{"formula": "BaO4SnSr", "sg": "P4/nmm, tetragonal", "xc": "HSE06", "volume [Å³/atom]": 15.6}
{"formula": "Sr3N2(CN2)2", "sg": "P-1", "xc": "r²SCAN", "volume [Å³/atom]": 16.0}
{"formula": "Li5Co2F12", "sg": "P312", "xc": "r2SCAN+U", "volume [Å³/atom]": 9.5}
{"formula": "CeFe5Rh10", "sg": "I4/mmm, tetragonal", "xc": "r²SCAN", "volume [Å³/atom]": 14.1}
{"formula": "double perovskite FeLa2MnO6", "sg": "P2_1/c, monoclinic", "xc": "r²SCAN", "volume [Å³/atom]": 12.1}
{"formula": "AgVF6", "sg": "P312", "xc": "r2SCAN+U", "volume [Å³/atom]": 14.2}
{"formula": "Cs3RhF6", "sg": "C2/m", "xc": "r²SCAN", "volume [Å³/atom]": 21.3}
{"formula": "BeF4Zn", "sg": "I4_1/a, tetragonal", "xc": "r2SCAN+rVV10", "volume [Å³/atom]": 9.2}
{"formula": "Lu2SnTe4", "sg": "C2/m", "xc": "r2SCAN+rVV10", "volume [Å³/atom]": 32.8}
{"formula": "HfNaO8TaW", "sg": "I-4, tetragonal", "xc": "r²SCAN", "volume [Å³/atom]": 11.5}
{"formula": "B2PZr2", "sg": "P-6m2, hexagonal", "xc": "r²SCAN", "volume [Å³/atom]": 13.5}
{"formula": "LiMgO4Sb", "sg": "P2/c, monoclinic", "xc": "PBE", "volume [Å³/atom]": 11.6}
{"formula": "LaO3W", "sg": "Pnma, orthorhombic", "xc": "r²SCAN", "volume [Å³/atom]": 13.1}
{"formula": "AlH5K2Na", "sg": "Cm, monoclinic", "xc": "r²SCAN", "volume [Å³/atom]": 14.8}
{"formula": "FeKO2", "sg": "Ima2, orthorhombic", "xc": "r2SCAN+U", "volume [Å³/atom]": 16.0, "experiment": "FeKO2 (Pbca): volume 15.55 Å³/atom (diffraction)"}
{"formula": "AgYOS", "sg": "P4/nmm", "xc": "r2SCAN+D4", "volume [Å³/atom]": 16.9}
{"formula": "AuLaSi2Zn4", "sg": "P4/mmm, tetragonal", "xc": "r²SCAN", "volume [Å³/atom]": 18.3}
{"formula": "BiF5", "sg": "I4/m", "xc": "r²SCAN", "volume [Å³/atom]": 15.0, "experiment": "volume 15.26 Å³/atom (diffraction)"}
{"formula": "KOTe2Ti2", "sg": "P4/mmm, tetragonal", "xc": "r²SCAN", "volume [Å³/atom]": 23.7}
{"formula": "BaCdInMg2", "sg": "I4mm, tetragonal", "xc": "r²SCAN", "volume [Å³/atom]": 29.7}
{"formula": "Fe2Li3O5", "sg": "C2/m, monoclinic", "xc": "r2SCAN+U", "volume [Å³/atom]": 8.8}
{"formula": "F6KNb", "sg": "Cmcm, orthorhombic", "xc": "PBE", "volume [Å³/atom]": 27.6, "experiment": "F6KNb (P-4c2): volume 16.85 Å³/atom (diffraction)"}
{"formula": "La2O5Pd2", "sg": "P4_2/m, tetragonal", "xc": "r2SCANh", "volume [Å³/atom]": 14.0, "experiment": "volume 14.05 Å³/atom (diffraction)"}
{"formula": "Cd2ZnTe3", "sg": "R3m", "xc": "rev-vdW-DF2", "volume [Å³/atom]": 33.1}
{"formula": "ZrHgAs2", "sg": "P-4m2", "xc": "r²SCAN", "volume [Å³/atom]": 28.5}
{"formula": "BrH3Si", "sg": "Cmc2_1, orthorhombic", "xc": "rev-vdW-DF2", "volume [Å³/atom]": 17.3}
{"formula": "SrCuVS3", "sg": "Cmcm", "xc": "r²SCAN", "volume [Å³/atom]": 18.9}
{"formula": "AlFeO8Sb2", "sg": "P2/m, monoclinic", "xc": "r2SCAN+U", "volume [Å³/atom]": 10.7}
{"formula": "AgBi2NaS4", "sg": "Cmc2_1, orthorhombic", "xc": "r2SCAN+D3", "volume [Å³/atom]": 24.4}
{"formula": "FeLi2O4Si", "sg": "I-42m, tetragonal", "xc": "r2SCAN+U", "volume [Å³/atom]": 10.3, "experiment": "FeLi2O4Si (Pmn21): volume 10.44 Å³/atom (diffraction)"}
{"formula": "Al2InSb3", "sg": "Imm2, orthorhombic", "xc": "r2SCAN+rVV10", "volume [Å³/atom]": 30.8}
{"formula": "Cl4Cu2Zn", "sg": "I-4, tetragonal", "xc": "r²SCAN", "volume [Å³/atom]": 21.4}